DFT results

- rhodochrosite (MnCO3) [R-3c]: SCAN C33 131 GPa, C44 43.5 GPa, C66 65.5 GPa; vs measured: C33 133 GPa (Brillouin scattering), C44 44.5 GPa (Brillouin scattering), C66 66 GPa (Brillouin scattering)